Computed values

compound & space group & system & functional & remark & calculated bandgap energy [eV] & lab value \\
\hline
Ba2ZrSnO6 & Fm-3m & at 4.5 GPa & mTASK & - & 5.87 & BaZr0.5Sn0.5O3 (alloy, Pm-3m) at ambient pressure: band gap 4.2 eV (UV-vis diffuse reflectance at room temperature) \\
YNiCdSi$_2$ & I$\bar{4}$m2 & same cell size and shape as YNiZnSi$_2$ & r2SCAN meta-GGA & - & 0.00 & - \\
Sc$_2$GaCu$_3$O$_6$ & C2/m & - & GLLB-SC & - & 3.57 & - \\
TiV$_2$Cr & P4/mmm & - & HSE06 hybrid DFT & - & 0.00 & - \\
SrMg$_2$AsP & P3m1 & superlattice, 1/1 stacking & B1WC & - & 2.09 & - \\
CsK2Sb & Fm-3m & - & DFT (PBEsol) & - & 1.05 & band gap 1.0 eV \\
ordered Si$_{0.5}$Ge$_{0.25}$Sn$_{0.25}$ & Cm & ε = -1.5% along [010], all other strain components zero & r2SCAN meta-GGA & doubtful: the gap is so narrow that the bands may be crossed or inverted & 0.11 & - \\
Zr$_6$AlC & R$\bar{3}$ & same cell size and shape as Zr$_6$AlO & HSE06 hybrid DFT & - & 0.00 & - \\
YCl & C2/m & - & r2SCAN+D3(BJ) & - & 0.00 & - \\
CsKNaAs & P$\bar{3}$m1 & same cell size and shape as CsKNaP & HSE06 hybrid DFT & - & 0.67 & - \\
LaYV$_2$O$_8$ & I$\bar{4}$m2 & - & HSE06 hybrid DFT & - & 4.49 & - \\
Mo$_2$TiSi$_3$ & Amm2 & - & MS1 & - & 0.00 & - \\
Li2CaThTe4 & P2/m & - & HSE06 hybrid DFT & - & 1.56 & - \\
CaPtAl$_3$ & I4mm & - & HSE06 hybrid DFT & - & 0.00 & - \\
Pb$_2$O$_3$ & P2$_1$/c & - & HSE06 hybrid DFT & - & 2.00 & - \\
Cd$_3$Hg$_2$S$_4$Te & Imm2 & (100) biaxial strain, ε = +1.5% & HSE06 hybrid DFT & - & 0.52 & - \\
YSc$_4$InN$_6$ & P3m1 & - & TASK & - & 1.23 & - \\
ordered Sn$_{0.25}$Si$_{0.75}$ & Pmma & - & HSE06 hybrid DFT & - & 0.00 & - \\
MoCoSi & P-62m & - & HSE06 hybrid DFT & - & 0.00 & - \\
SrMgSi & F-43m & - & HSE06 hybrid DFT & - & 1.32 & - \\
SrCa$_3$Te$_2$S$_2$ & Cmmm & +1.5% equibiaxial strain in (001), other strain components zero & HSE06 hybrid DFT & - & 2.77 & - \\
trigonal Li$_2$ZrF$_6$ & - & - & HSE06 hybrid DFT & - & 9.04 & - \\
Mg$_2$ZnO$_3$ & P$\bar{3}$m1 & - & MVS & - & 4.18 & - \\
NbAg & P4/nmm & - & HSE06 hybrid DFT & - & 0.00 & - \\
V4IrAu & P4/mmm & - & DFT (PBEsol) & - & 0.00 & - \\
CoAs2 & P21/c & +1% uniaxial strain along [010] & DFT (PBEsol) & doubtful: the gap is so narrow that the bands may be crossed or inverted & 0.11 & unstrained CoAs2 (P21/c): band gap 0.35 eV (thermal gap, approximate) \\
HBr phase III & - & pressure: 1 GPa & vdW-DF-cx & - & 4.27 & - \\
ordered PbS$_{0.5}$Se$_{0.5}$ & C2/m & - & DFT (PBEsol) & - & 0.19 & PbS0.5Se0.5 (alloy, Fm-3m): band gap 0.33 eV (300 K) \\
Zr$_2$ReRh & P4/mmm & - & r2SCAN meta-GGA & - & 0.00 & - \\
Y5Zn & P4/mmm & - & optB88-vdW & - & 0.00 & - \\
Ga$_2$B$_5$N$_6$P & R3m & - & r2SCAN+SOC & - & 0.00 & - \\
BaZnOS & P3m1 & - & r2SCAN meta-GGA & - & 2.75 & BaZnOS (orthorhombic): band gap 3.9 eV \\